Simulation summary

## ilmenite nickel titanium oxide
DFT (PBE) results
unit cell dimension a: 5.063 Å
unit-cell parameter c: 13.82 Å
D_calc: 5.020 g/cm^3
average nearest-neighbor distance: 1.915 Å
average distance from Ti to its 6 nearest neighbors: 2.002 Å
lab value: a = 5.044, c = 13.819 Å (ilmenite), density 5.097 g/cm³

## LaZnPO (P4/nmm), under -2.4% of biaxial strain in the (001) plane (on the ordered crystal's own axes)
DFT (PBE) results
unit cell dimension a: 3.948 Å
unit-cell parameter c: 9.133 Å
lab value: unstrained LaZnPO (P4/nmm): a = 4.04, c = 8.91 Å